{"formula": "Au5Cu4(001) slab", "sg": "I4/mmm", "case": "7.3 Å film", "xc": "PBEsol", "remark": "doubtful: the k-mesh, or the interpolation on it, may be too coarse", "WF [eV]": 4.8}
{"formula": "Ga3AlAs4", "sg": "R3m", "case": "neutral Ga-site vacancy (site 6 of 6), 48-atom cell", "xc": "r2SCAN", "mean outward relaxation of the nearest neighbours around the defect [Å]": -0.202, "maximum host-atom displacement [Å]": 0.225}
{"formula": "Ag7AuGe2Sb", "sg": "Cm", "xc": "PBEsol", "volume per atom [Å³/atom]": 18}
{"formula": "NiCu3(001) slab", "sg": "Pmmn", "case": "12.9 Å film", "xc": "HSE12s", "theoretical band-gap energy [eV]": 0.0, "experiment": "bulk Cu0.75Ni0.25 (alloy, Fm-3m): band gap = 0 eV (metallic, no gap)"}
{"formula": "Hf2TiVO8", "sg": "Pmmm", "case": "neutral O-site vacancy (next to 1 Hf and 2 Ti), 36-atom cell", "xc": "r2SCAN+rVV10", "net spin magnetisation per cell [μB]": 5, "largest atomic spin magnetic moment [μB]": 1.295}
{"formula": "hexagonal diamond Si", "sg": "P63/mmc", "xc": "M05", "theoretical widest gap in the density of states around E_F [eV]": 2.355, "theoretical electronic gap between occupied and empty levels [eV]": 2.355, "experiment": "band gap = 1.2 eV (4-layer polytype, optical transmission)"}
{"formula": "Ge3Te4", "sg": "R-3m", "case": "Pb substituting for Ge (site 1 of 2), 1 in 12", "xc": "rVV10", "energy of substitution [eV]": -0.1}
{"formula": "alpha-SnS", "case": "As incorporated on the S sublattice, 1 in 16", "xc": "r2SCAN", "energy of substitution [eV]": 1.7}
{"formula": "Ga2AlB2P5(010) slab", "sg": "Cm", "case": "5.3 Å film", "xc": "PBEsol", "WF [eV]": 5.4}
{"formula": "Co3Pt3Ni(11-20) slab", "sg": "R3m", "case": "6.6 Å film", "xc": "PBEsol", "surface energy γ [J/m²]": 2.4}
{"formula": "NiO2", "sg": "P63mc", "case": "2D sheet, 1 layer", "xc": "optPBE-vdW", "ionisation energy [eV]": 8.5}
{"formula": "Ti2Pt2InSb", "sg": "I-42d", "xc": "PBEsol+DMFT", "largest lasting magnetic moment of any d shell in the paramagnetic regime [μB]": 0.000, "largest instantaneous d-shell magnetic moment [μB]": 1.600}
{"formula": "Hf6NbC7", "sg": "R-3m", "case": "neutral Hf-site vacancy (site 2 of 3), 42-atom cell, from the pure elements", "xc": "OFR2", "remark": "doubtful: it includes the strain energy of another functional's geometry", "ΔE_f [eV]": 9.3}
{"formula": "Co2ZrSi2", "sg": "I4/mmm", "xc": "N12", "near-Fermi-level density of states (DOS, window half-width ≈ 0.4 eV) [states/eV per atom]": 0.592}
{"formula": "NiAuSnSb", "sg": "P3m1", "case": "Cd incorporated on the Sn sublattice, 1 in 9", "xc": "HSE06", "near-Fermi-level density of states (DOS, window half-width ≈ 0.4 eV) [states/eV per atom]": 0.311}
{"formula": "CuAs2Se", "sg": "P3m1", "case": "2D sheet, 1 layer", "xc": "HSE06+D3(BJ)", "remark": "doubtful: it includes the strain energy of another functional's geometry", "formation energy per atom [eV atom⁻¹]": 0.3}
{"formula": "CrB4", "sg": "Pnnm", "xc": "HSE06", "volume per atom [Å³/atom]": 7, "experiment": "CrB4 (Immm): volume = 7.48 Å³/atom (293 K, diffraction)"}
{"formula": "Hf4ZnInC2", "sg": "P-6m2", "case": "neutral Hf-site vacancy (site 2 of 2), 32-atom cell", "xc": "r2SCAN", "near-Fermi-level density of states (DOS, window half-width ≈ 0.4 eV) [states/eV per atom]": 0.421}
{"formula": "W3Mo2S10", "case": "2D sheet", "xc": "HSE06", "theoretical widest gap in the density of states around E_F [eV]": 2.272, "theoretical electronic gap between occupied and empty levels [eV]": 2.272}
{"formula": "Ti2Ta2Co", "sg": "I4/mmm", "case": "neutral Ta-on-Co antisite, 25-atom cell, from the pure elements", "xc": "SOGGA", "remark": "doubtful: it includes the strain energy of another functional's geometry", "ΔE_f [eV]": 1.0}
{"formula": "Mo4Cr9", "sg": "R-3m", "xc": "HSEsol", "volume per atom [Å³/atom]": 12}
{"formula": "Ni3Fe", "sg": "P4/mmm", "xc": "HSE06", "magnetic moment per atom [μB/atom]": 1.3, "experiment": "Fe0.25Ni0.75 (Pm-3m): saturation moment per atom = 1.22 μB (single crystal, 300 K, atomically ordered, volume magnetization)"}
{"formula": "MgIr2O6(001) slab", "sg": "P42/mnm", "case": "9.3 Å film", "xc": "LDA", "remark": "doubtful: it includes the strain energy of another functional's geometry", "surface energy γ [J/m²]": 3.0}
{"formula": "Sr2CdO3", "sg": "Immm", "case": "(100) surface, 10.6 Å film", "xc": "OFR2", "EA [eV]": 2.7}
{"formula": "AlIn", "sg": "Pmma", "xc": "vdW-DF3-opt1", "remark": "doubtful: it includes the strain energy of another functional's geometry", "enthalpy of mixing ΔH_mix with respect to pure P63/mmc aluminum and P63/mmc indium [meV/atom]": 154.2}
{"formula": "LiNbO2", "sg": "P63/mmc", "case": "Na incorporated on the Nb sublattice, 1 in 8", "xc": "HSE06", "remark": "doubtful: the run may have ended in a false, metastable or unconverged electronic or spin state", "theoretical widest gap in the density of states around E_F [eV]": 0.242, "theoretical electronic gap between occupied and empty levels [eV]": 0.000, "net spin magnetisation per cell [μB]": 0.500, "largest atomic spin magnetic moment [μB]": 0.117}
{"formula": "MgCu2GeSe4", "sg": "I-42m", "xc": "PET-OMat-S (machine-learned potential)", "formation energy per atom [eV atom⁻¹]": -0.5}
{"formula": "Cd2ZnS3", "sg": "Pmn21", "xc": "HSE06", "unit cell dimension a [Å]": 4.037, "b-axis length [Å]": 12.24, "lattice constant c [Å]": 5.708, "volumetric mass density [g/cm^3]": 4.549, "mean NN distance [Å]": 2.442, "separation of the closest pair of atoms [Å]": 2.351}
{"formula": "Hf4SSe5Te2", "sg": "P3m1", "case": "neutral Se-on-Te antisite defect (site 1 of 2), 36-atom cell, from the pure elements", "xc": "PET-MAD-S 1.6 (machine-learned potential)", "remark": "doubtful: it includes the strain energy of another functional's geometry", "ΔE_f [eV]": -0.9}
{"formula": "W2Ir9Pt", "sg": "P4/mmm", "case": "neutral Ir-site vacancy (site 4 of 4), 48-atom cell", "xc": "r2SCAN", "near-Fermi-level density of states (DOS, window half-width ≈ 0.4 eV) [states/eV per atom]": 0.644}
{"formula": "HfZrTa2Si2", "case": "(100) surface slab, about 8 Å thick, with Ti for the outermost Ta", "xc": "HSE06", "near-Fermi-level density of states (DOS, window half-width ≈ 0.2 eV) [states/eV per atom]": 0.693}
{"formula": "EuGe2-type BaSi2", "case": "neutral Ni at an interstitial site, 54-atom cell", "xc": "HSE06", "near-Fermi-level density of states (DOS, window half-width ≈ 0.4 eV) [states/eV per atom]": 0.222}